BEEF-vdW gives tetragonal Mo3Cr5 intermetallic in P4/mmm a DOS within ~0.2 eV of EF of 0.723 states/eV per atom.
SCAN gives trigonal LaPtSbO6 in P312 a calculated minimum vertical band gap of 3.023 eV.
DFT-PBEsol predicts that monoclinic ordered ScHf0.5Zr1.5Al3 in C2 (ordered Imm2 structure with 33% unlike-atom pairs) (remark: doubtful: it relaxed to a cell whose proportions differ from the given one's by over 8%) has a calculated bandgap energy of 0.00 eV.
MACE-MPA-0 (machine-learned potential) gives Y6ScAlN8 in P2/m an atomic volume of 13.6 Å3/atom.
DFT-r2SCAN gives tetragonal V5RhGa2 intermetallic in P-4m2 an enthalpy of formation of -0.40 eV/atom.
DFT-HSE06 predicts that trigonal ordered Hg0.5Cd0.5Se0.5Te0.5 in P3m1 has a calculated bandgap energy of 0.24 eV.
r2SCAN+D4 gives monoclinic CH7N7O4 in Pc ((001)-plane biaxial strain: -2%) a calculated minimum vertical band gap of 2.570 eV.
PET-MAD-S 1.6 (machine-learned potential) predicts that monoclinic cobalt diselenide in C2/m (at 9 GPa) has an atomic volume of 15.8 Å3/atom. In experiments on CoSe2 (Pa-3) at ambient pressure, the volume is 16.76 Å³/atom (diffraction).